First-principles data

* Ta5Al2C3 (space group R-3m), ε_biax = +2% in the (0001) plane: PBE lattice parameter along the a axis 3.162 Å, c 49.09 Å, mass per unit volume 11.66 g cm⁻³, avg. NN distance r_NN 2.338 Å, shortest Ta nearest-neighbour distance 2.197 Å, longest Ta bond length in the first coordination shell 2.243 Å
* HfNbC2 (space group P4/mmm): MACE-MPA-0 (machine-learned potential) E_f -0.8 eV atom⁻¹
* Cs2NaAlCl6 (space group Fm-3m): PBEsol (remark: doubtful) hole effective mass m_h* harmonically averaged over directions 1.635 m_e
* Bi2Te2Se (space group R-3m), -4.5% biaxial strain in the (0001) plane: GFN1-xTB (tight binding) cell volume per atom 28 Å³/atom
* Ni3Au (space group R-3m), sheared by +1.5% between the [1-100] and [11-20] axes: SevenNet-l3i5 (machine-learned potential) strain energy 0.549 meV atom⁻¹, σ_shear 0.892 GPa
* Li2HSCl (space group Imma): PBEsol average electron effective mass 0.59 m_e
* HgBe7Te8 (space group Pm): r²SCAN+D4 average electron effective mass 0.27 m_e
* Si5Ge3 (space group P-43m): PBE+D2 calculated minimum direct band gap 0.454 eV
* HAlO2 (space group Pmn21): HSE06@PBE calculated minimum direct band gap 7.875 eV
* AgCuAl2 (space group P2/m), ε_biax = -1.2% in the (001) plane: r²SCAN total DOS at the Fermi energy 0.289 states/eV per atom, mean Fermi velocity ⟨v_F⟩ 9.148 10⁵ m/s, strain energy 2.129 meV atom⁻¹, mean biaxial stress (tension positive) -1.706 GPa
* Pb4C3Ge (space group P3m1): rVV10 E_f 1.2 eV atom⁻¹
* Ba2TiVS6 (space group P-3m1): LDA E_f -1.7 eV atom⁻¹
* ordered GaTe0.5Se0.5 (space group R3m), under 8 GPa: PBE+D3(BJ) volume change -14.79 %
* Sn2ZrPtS4Se4, sheet, +3% uniaxial strain in its plane, at right angles to a shortest lattice vector: PBEsol calculated bandgap 0.5 eV
* ScTaNb2Mn2 (space group Imm2): PBEsol electronic DOS in a window of about ±0.2 eV centered on the Fermi energy 0.718 states/eV per atom
* NaAgO (space group I4/mmm), started as I4/mmm: SevenNet-l3i5 (machine-learned potential) cell volume per atom 18 Å³/atom [experiment: volume 17.43 Å³/atom (diffraction)]
* Y4AgHg2In (space group R-3m): optB88-vdW electronic DOS in a window of about ±0.2 eV centered on the Fermi energy 1.072 states/eV per atom
* Pb2WMoO8 (space group I-4): PET-OMat-S (machine-learned potential) K_0 66 GPa
* Ti4VC5 (space group R-3m): PBEsol mass per unit volume 5.213 g cm⁻³, avg. NN distance r_NN 2.120 Å, lattice parameter along the a axis 3.009 Å, c 36.86 Å, ⟨d⟩ from the Ti site to its 6 NNs 2.138 Å
* MgLa2O4 (space group I4/mmm), ε_biax = +1.6% in the (001) plane: r²SCAN cell volume per atom 14 Å³/atom
* Ta5FeBi3 (space group P63/mcm): PBE highest spin magnetic moment among all atomic sites 0.000 Bohr magnetons
* monoclinic WO3 (space group P21/c), +2% uniaxial strain along [010]: HSE06@PBE calculated minimum direct band gap 3.010 eV [experiment: unstrained WO3 (P21/c): smallest direct gap 3.5 eV (direct optical gap, photoelectrochemical)]
* Ag2Ni3 (space group R-3m): MACE-MPA-0 (machine-learned potential) (remark: without LO-TO splitting) highest Γ-point phonon frequency 255 cm^-1
* In3Ga2Al3P8 (space group Cm): PET-MAD-S 1.6 (machine-learned potential) cell volume per atom 22 Å³/atom